At the PBEsol level, CoTaSi (P$\bar{4}$2m, #111) shows a volume per atom of 14.8 Å^3/atom.
Experimentally, NdCsO2 (P63/mmc) has a volume of 20.03 Å³/atom (diffraction). According to SevenNet-l3i5 (machine-learned potential), NdCsO$_{2}$ (R$\bar{3}$m, #166) has a volume per atom of 20.7 Å^3/atom.
At the PET-OMat-S (machine-learned potential) level, Pt$_{5}$IrMo$_{2}$ (Amm2, #38) ((001)-plane biaxial strain: +1%) shows a volume per atom of 15.5 Å^3/atom.
According to PBEsol, NiFe$_{3}$Ta$_{2}$ (R$\bar{3}$m, #166) (ferromagnetic alignment) has a volume per atom of 12.5 Å^3/atom.
According to PBEsol, Cd4SnSTe4 (R-3m) has a volume per atom of 26.2 Å^3/atom.
In experiments on KCdCO3F (P-6m2), the volume is 14.44 Å³/atom (293 K, diffraction). According to SCAN, KCdCO3F (P-6m2) has a volume per atom of 13.9 Å^3/atom.
At the PBEsol level, AlBNAs (P3m1, #156) shows a volume per atom of 12.5 Å^3/atom.
According to HSE06, Ni$_{2}$PtRu$_{6}$ (P$\bar{3}$m1, #164) (at p = 1.5 GPa) has a volume per atom of 13.0 Å^3/atom.
At the HSE06 level, NaHCl$_{2}$ (Pnnm, #58) shows a volume per atom of 21.5 Å^3/atom.
According to MACE-MPA-0 (machine-learned potential), Ni$_{2}$Co$_{2}$RuSi$_{10}$ (R3m, #160) ((0001)-plane biaxial strain: -2.4%) has a volume per atom of 13.3 Å^3/atom.
According to PBEsol, Au$_{3}$NaGeTe$_{4}$ (P$\bar{4}$3m, #215) has a volume per atom of 30.4 Å^3/atom.
At the PBEsol level, ordered In$_{0.5}$Ga$_{2.5}$BSb$_{4}$ (R3m, #160) shows a volume per atom of 26.5 Å^3/atom.
According to PBEsol, CuCaSb$_{2}$ (P4/nmm, #129) has a volume per atom of 22.9 Å^3/atom.
At the HISS level, Mn$_{2}$CSb (P6$_{3}$/mmc, #194) (remark: doubtful: it relaxed to a cell whose proportions differ from the given one's by over 8%) shows a volume per atom of 16.7 Å^3/atom.
According to PBEsol, HfZnO$_{3}$ (R$\bar{3}$, #148) (at p = 6 GPa) has a volume per atom of 11.1 Å^3/atom.
Experimentally, TiAgLaO4 (P4/nmm) at ambient pressure has a volume of 13.31 Å³/atom (diffraction). At the HSE06 level, TiAgLaO$_{4}$ (P4/nmm, #129) (at p = 9 GPa) shows a volume per atom of 12.5 Å^3/atom.
When C4H5NO4S (P-1) is measured, the volume is 10.29 Å³/atom (150 K, diffraction). At the rVV10 level, C4H5NO4S (P-1) shows a volume per atom of 9.9 Å^3/atom.
According to MEAM (force field), Fe$_{3}$Cr$_{5}$ (Cmmm, #65) has a volume per atom of 11.9 Å^3/atom.
At the PBEsol level, MoTiCN (R3m, #160) (at p = 6 GPa) shows a volume per atom of 9.6 Å^3/atom.
According to LDA, HfAg$_{2}$Rb$_{2}$S$_{4}$ (C222, #21) has a volume per atom of 24.9 Å^3/atom.
At the PBEsol level, GeSi$_{12}$C (R3m, #160) shows a volume per atom of 18.8 Å^3/atom.
According to rev-vdW-DF2, ordered W$_{0.5}$Mo$_{0.5}$S$_{0.5}$Se$_{1.5}$ (P2$_{1}$/m, #11) has a volume per atom of 20.0 Å^3/atom.
According to PBEsol, NiCo$_{3}$Zr$_{2}$ (R$\bar{3}$m, #166) ((10$\bar{1}$0)-plane biaxial strain: +0.75%) has a volume per atom of 13.3 Å^3/atom.
According to mBEEF, YBaSe$_{2}$H (P4/mmm, #123) has a volume per atom of 27.0 Å^3/atom.